Calculated properties

DFT (PBEsol) predicts that cubic CaTiO3 (space group Pm-3m) (at 12 GPa) has a volume of 11 Å³ per atom. In the lab, CaTiO3 (Pnma) at ambient pressure shows a volume of 11.17 Å³/atom (diffraction). PET-MAD-S 1.6 (machine-learned potential) gives Ga3AlN3P (space group Cm) a formation energy of -0.6 eV per atom.